compound, space group, system, functional, remark, result, experimental value
PdSn(001) surface, Pnma, 12.6-Å-thick slab, DFT (PBEsol), -, calculated E_g 0.0 eV, "bulk PdSn (B31, Pnma): band gap 0 eV (a metal, no gap)"
ordered Si0.75Ge0.25, Cc, -, DFT (PBEsol), -, enthalpy of formation 0.1 eV per atom, -
trigonal Ge2Sb2Te5, -, "Pb_{Sb} center, substitution level 1/8", optB88-vdW, -, calculated largest spacing between adjacent energy levels near the Fermi level 0.393 eV; calculated electronic gap between occupied and empty levels 0.000 eV, "undoped Ge2Sb2Te5 (hexagonal, P-3m1): optical gap 0.5 eV"
In6Al5GaP10As2, P1, -, SCAN, -, hole effective mass m_h* harmonically averaged over directions 0.248 m₀, -
Ta2Nb3CN4(110) surface, I4/mmm, 8.8-Å-thick slab, DFT (PBE), -, calculated E_g 0.0 eV, -
Pb2SeTe, R-3m, "(11-20) surface, 4.4 Å film", DFT-LDA, -, ionization potential (IP) 4.9 eV, -
Li2PdAl(110) surface, F-43m, 10.8-Å-thick slab, r2SCAN meta-GGA, doubtful, N(E) within ~0.2 eV of E_F 0.364 states/eV per atom, -
SiGe2N4, P21/m, "Vac_{Ge} (q = 0) center (site 2 of 2), 28 atoms per supercell, pure elements as reference", MACE-MPA-0 (machine-learned potential), -, E_form 8.9 eV, -
LiAlSn2O6, R3, "Vac_{Li} (q = 0) center, 40 atoms per supercell, pure elements as reference", PET-OMat-S (machine-learned potential), -, E_form 4.8 eV, -
LiScO2, P41212, -, rigid-ion Morse (force field), -, volume 14 Å³ per atom, -
Cu, -, "(110) film, about 8 Å thick, with Ni for the outermost Cu", DFT (PBEsol), -, spin polarization near the Fermi level -53.80 %; largest atomic spin magnetic moment 0.321 Bohr magnetons, -
Cs2PtC2(11-20) surface, P-3m1, 8.6-Å-thick slab, DFT (PBE), -, specific surface energy 0.3 J/m2, -
MgP2TiS6, C2, -, PET-OMat-S (machine-learned potential), not the ground state; doubtful: it includes the strain energy of another functional's geometry, enthalpy of formation -0.7 eV per atom, -
Zr8CN7, C2/m, "B_{N} center (site 3 of 4), 7.14% B-doped", DFT (PBE), -, N(E) within ~0.4 eV of E_F 0.307 states/eV per atom, -
CoNiAl2, I4/mmm, -, EAM (force field), -, c44 109.1 GPa, -
MoPt2-type WPt2, -, "Vac_{Pt} (q = 0) center, cell size N_atoms = 27", r²SCAN+SOC, -, N(E) within ~0.4 eV of E_F 0.520 states/eV per atom, -
Ga2NP, P3m1, "Al_{Ga} center (next to 1 N), substitution level 1/18", AM05, doubtful, N(E) within ~0.4 eV of E_F 0.068 states/eV per atom, -
beta-tin Si(001) surface, -, 7.9-Å-thick slab, PET-OMat-S (machine-learned potential), -, specific surface energy 0.8 J/m2, Si (Fd-3m): surface energy 1.24 J/m²
Pd2Se3S, P21, "I substituting for S, 1 in 4", PET-OMat-S (machine-learned potential), doubtful: it includes the strain energy of another functional's geometry, energy of substitution 1.0 eV, -
In3P2As(11-20) surface, P3m1, 6.2-Å-thick slab, r2SCAN meta-GGA, -, calculated E_g 0.9 eV, -
ordered Ga0.2Al0.8P(100) surface, Imm2, 5.8-Å-thick slab, HSE06@PBE, -, ionization potential (IP) 6.0 eV, -
GeBiSbTe4, R3m, "2D sheet, 2 monolayers", r²SCAN+rVV10, doubtful, ionization potential (IP) 4.9 eV, -
NaCl-type LuN(001) surface, -, 11.7-Å-thick slab, DFT (PBE), doubtful: it includes the strain energy of another functional's geometry, specific surface energy 1.2 J/m2, -
galena (PbS), Fm-3m, -, DFT (PBEsol), -, volume 26 Å³ per atom, "volume 25.91 Å³/atom (150 K, diffraction)"